First-principles data

NiPtGe₂O₆ (space group #65) by r2SCAN+U → calculated density 7.98 g/cm^3, density of states at the Fermi level 0.132 per eV per atom
BeF₂ (space group #82) by PBE → formation energy -3.21 eV per atom [measured: BeF2 (quartz type, P3121): formation enthalpy -1026.8 kJ/mol, or -3.5474 eV/atom (298 K)]
NbCuBe4 (space group Cmmm) by r2SCAN → calculated density 5.26 g/cm^3, cohesive energy per atom 4.42 eV per atom, density of states at the Fermi level 0.32 per eV per atom
NiZrS₂ (space group #62) by r2SCAN → volume 17.2 A^3/atom
D019 Co₃Pt by r2SCAN → formation energy -0.12 eV per atom
Cs₃SnTe (space group #194) by PBE → net spin moment 0.00 μ_B/atom
HfGeS (space group #129) by r2SCAN → net spin moment 0.00 μ_B/atom
AgMn₂FeSe₄ (space group #82) by HSE06 → calculated smallest direct gap 1.57 eV
Zr₄CoNi₅Sn₄ (space group #111) by PBEsol → net spin moment 0.00 μ_B/atom
HoAu₃ (space group #11) by PBE → volume 20.0 A^3/atom [measured: HoAu3 (Pmmn): volume 19.13 Å³/atom (diffraction)]
Y2PBr2 (space group P-3m1) by r2SCAN+rVV10 → calculated density 4.54 g/cm^3, energy above the convex hull of competing phases -86 meV atom⁻¹, cohesive energy per atom 5.07 eV per atom, density of states at the Fermi level 0.25 per eV per atom
β-Ag₂Te by PBEsol → net spin moment 0.00 μ_B/atom